rhombohedral CuLiCl2 (R-3m), at 9 GPa | MACE-MPA-0 (machine-learned potential) | volume: 14.7 A^3/atom
rhombohedral Ge2C3 (R3m) | rev-vdW-DF2 | volume: 11.4 A^3/atom
wurtzite gallium monophosphide (P63mc), +3% biaxial strain in the (11-20) plane | PET-MAD-S 1.6 (machine-learned potential) | volume: 21.2 A^3/atom [measured: unstrained GaP (F-43m): volume 20.24 Å³/atom (diffraction)]
HfTa3Si2Ge2 (Pm), at 3 GPa | LDA | volume: 15.6 A^3/atom
hexagonal NbTaN2 (P-6m2), -2% uniaxial strain along [0001] | PBE | volume: 10.8 A^3/atom
InTe (C2/m), -0.75% biaxial strain in the (001) plane | PBE+D3(BJ) | volume: 30.5 A^3/atom [measured: unstrained InTe (Fm-3m): volume 29.22 Å³/atom (diffraction)]
tetragonal molybdenum(IV) oxide, at 5 GPa, started as P-421m | PBE | volume: 11.4 A^3/atom [measured: MoO2 (P42/mnm) at ambient pressure: volume 11.02 Å³/atom (diffraction)]
L10 AuCu (P4/mmm), at 6 GPa | MS2 | volume: 13.8 A^3/atom [measured: AuCu (P4/mmm) at ambient pressure: volume 14.39 Å³/atom (diffraction)]
cubic thallium calcium chloride (Pm-3m) | MACE-MPA-0 (machine-learned potential) | volume: 31.6 A^3/atom
monoclinic H4SnN2F2 (C2/m) | r2SCAN+D3(BJ) | volume: 9.2 A^3/atom [measured: volume 9.46 Å³/atom (293 K, diffraction)]
rhombohedral Sn2ZnMgO6 (R3), +1% biaxial strain in the (11-20) plane | SevenNet-0 (machine-learned potential) | volume: 12.0 A^3/atom
monoclinic GeSb2SeTe3 (Cm) | LDA | volume: 28.4 A^3/atom
LaHf3Bi5 (P-62m), at 1.5 GPa | PBE | volume: 39.3 A^3/atom
orthorhombic Nb2NiS5 (Cmcm), -0.75% biaxial strain in the (010) plane | PBE+D3(BJ) | volume: 18.5 A^3/atom
monoclinic Hf2N2O (C2/c), -3% biaxial strain in the (001) plane | SevenNet-0 (machine-learned potential) | volume: 12.3 A^3/atom
orthorhombic CoW2B2 (Immm) | PET-MAD-S 1.6 (machine-learned potential) | volume: 10.2 A^3/atom [measured: volume 10.26 Å³/atom (diffraction)]
rhombohedral copper indium oxide (R3m), at 1.5 GPa | LDA | volume: 12.9 A^3/atom [measured: CuInO2 (R-3m) at ambient pressure: volume 13.60 Å³/atom (diffraction)]
FePtGe2 (P21), +1.2% biaxial strain in the (001) plane | PBE | volume: 15.1 A^3/atom
orthorhombic AlB5N6 (Amm2), at 4.5 GPa | PBE+D3(BJ) | volume: 8.9 A^3/atom
cubic perovskite caesium magnesium fluoride, +2.4% biaxial strain in the (001) plane | PBEsol | volume: 14.9 A^3/atom
monoclinic SnSi3Ge4 (Pm) | GFN1-xTB (tight binding) | volume: 24.1 A^3/atom
GaAl4P5 (Imm2), at 1 GPa | PET-OMAD-S (machine-learned potential) | volume: 20.2 A^3/atom
rhombohedral Sn2Ge3Si3 (R3m) | PET-OMAD-S (machine-learned potential) | volume: 24.4 A^3/atom
rhombohedral cobalt metastannate (R-3) | PBE (remark: not the ground state) | volume: 11.9 A^3/atom
monoclinic AlGaIn4N6 (Cm), +1% uniaxial strain along [001] | revPBE | volume: 14.8 A^3/atom
tetragonal VGeSi (I4mm) | SevenNet-0 (machine-learned potential) | volume: 13.7 A^3/atom
cubic Ga4As3P (P-43m) | PET-OMat-S+D3(BJ) (machine-learned potential) | volume: 22.2 A^3/atom
monoclinic Nb3Ta2N5 (C2/m), at 16 GPa | SevenNet-l3i5 (machine-learned potential) | volume: 10.5 A^3/atom
Mo4S5Se3 (Pm), Pm order with 55% unlike pairs | LDA | volume: 18.0 A^3/atom
trigonal Mn5HgSe2Te4 (P3m1) | PET-OMat-S (machine-learned potential) | volume: 30.9 A^3/atom
orthorhombic GeSi9 (Imm2) | PET-OMat-S (machine-learned potential) | volume: 20.7 A^3/atom
high quartz (silicon(IV) oxide) | PET-OMat-S+D3(BJ) (machine-learned potential) | volume: 13.8 A^3/atom [measured: volume 13.23 Å³/atom (diffraction)]